Calculated properties

Crystal, Space group, experiment, Method, Remark, Result
AlZrOs₂, "Fm3̄m, #225", -, r²SCAN, -, cell volume per atom 15.6 Å3/atom
Tl₃Sm₄Si₂, "Cmmm, #65", -, GGA-PBEsol, -, "Eg (PBEsol, f bands excluded, Hubbard-I valence) 0.0 eV"
Zn₈Ru₉Ce₂, "R3̄m, #166", -, r²SCAN, -, cell volume per atom 16.2 Å3/atom
ordered Cs₀.₅Rb₁.₅S, "Pmc2₁, #26", -, r2SCAN+rVV10, -, magnetization M 0.00 μB/atom
V₃F₈, "R3̄, #148", -, r2SCAN+U, -, formation energy per atom -3.09 eV per atom
Rb2TlAlH6, Fm-3m, -, r²SCAN, -, ρ 4.27 g/cm³; decomposition energy (negative if stable) 69 meV atom⁻¹; E_coh 2.30 eV per atom
LuTlS₂, "R3̄m, #166", -, r²SCAN, -, magnetization M 0.00 μB/atom
CrNiKF₆, "P2/m, #10", -, r2SCAN+U+rVV10, -, cell volume per atom 13.2 Å3/atom
Fe₂Na₃S₄, "Cm, #8", -, r²SCAN, -, formation energy per atom -0.99 eV per atom
GdCs₅S₄, "P2₁2₁2, #18", -, GGA-PBE, -, magnetization M 0.70 μB/atom
CoAsO₄, "P3₁21, #152", -, HSE, -, cell volume per atom 14.9 Å3/atom
PrAsTe, "Pnma, #62", "volume = 26.90 Å³/atom (153 K, diffraction)", GGA-PBE, -, cell volume per atom 28.0 Å3/atom
Bi₂AgO₂I₃, "P2₁/m, #11", -, r2SCAN+rVV10, -, cell volume per atom 27.2 Å3/atom
Co₄Tl₃F₁₃, "I4/mmm, #139", -, "the learned potential PET-OMATPES, at its own relaxed structure and not DFT's", -, "volume after relaxation with a machine learning potential 13.05 Å3/atom; MLFF-predicted E_form after MLFF relaxation -2.071 eV per atom; ML-potential decomposition energy (negative if stable, all structures relaxed with the same potential) 93 meV atom⁻¹"
Al₂MgSe₄, "R3̄m, #166", -, HSE, -, computed lowest direct bandgap 2.08 eV; ρ 3.67 g/cm³; decomposition energy (negative if stable) 28 meV atom⁻¹
CdCs₃Br₅, "I4/mcm, #140", -, HSE, -, computed lowest direct bandgap 4.36 eV
GdMnBr, P-3m1, -, GGA-PBE, -, cell volume per atom 26.6 Å3/atom
SrGdCrO4, C2/m, -, r²SCAN, -, cell volume per atom 12.8 Å3/atom
Cr₂MnNiO₆, "R3, #146", -, r2SCAN+U, -, computed lowest direct bandgap 1.31 eV
UNa₂S₃, "C2/m, #12", -, r2SCAN+rVV10, the magnetic order is undecided, maximum on-site magnetic moment 1.93 μ_B; magnetization 0.17 T; absolute value of the spin polarization at EF 100 %; ferromagnetic stabilization energy relative to the lowest competing magnetic order 0.0 meV per magnetic atom
Cu₂Ni₄CrSi, "I4/mmm, #139", -, GGA-PBE, -, maximum on-site magnetic moment 2.64 μ_B; magnetization 0.46 T; absolute value of the spin polarization at EF 64 %; ferromagnetic stabilization energy relative to the lowest competing magnetic order 78 meV per magnetic atom
H₄O₄S₂Cl₄, "P2₁, #4", -, r2SCAN+D4, -, ρ 1.75 g/cm³; decomposition energy (negative if stable) 44 meV atom⁻¹
LiYTe2, P-3m1, -, HSE, -, computed bandgap energy 1.58 eV
SrF, "Fm3̄m, #225", -, GGA-PBE, -, magnetization M 0.00 μB/atom